When rhombohedral KSn4P3O12 [R3c] (+2.4% isotropic strain within the (0001) plane) is calculated with PBE (remark: doubtful: the cells may differ in a second way, such as a distortion that only some of them made, so their differences needn't come from the stated change), the c lattice constant is 24.80 Å, the density is 3.468 g cm⁻³, the mean nearest-neighbour (NN) spacing is 1.743 Å, the shortest O–neighbor distance in the first coordination shell is 1.556 Å, the maximum distance from O to its first-shell neighbors is 1.558 Å and the strain perpendicular to the (0001) plane is -1.601 %. Experiment gives unstrained KSn4P3O12 (R3c) a density of 3.999 g/cm³ (X-ray density, X-ray diffraction). Experiment gives unstrained KSn4P3O12 (R3c) a = 9.734, c = 24.475 Å (293 K, diffraction).
When O3-NaCoO2 [R-3m] (+3% uniaxial strain along [1-100]) is calculated with PBEsol, the c lattice constant is 15.27 Å, the density is 5.023 g cm⁻³, the mean nearest-neighbour (NN) spacing is 2.024 Å, the shortest Co–neighbor distance in the first coordination shell is 1.926 Å, the maximum distance from Co to its first-shell neighbors is 1.957 Å and the mean strain normal to the load axis is -0.720 %. Experiment gives unstrained NaCoO2 (O3-type layered, R-3m) a = 2.886, c = 15.587 Å (300 K, hexagonal setting, synchrotron powder XRD).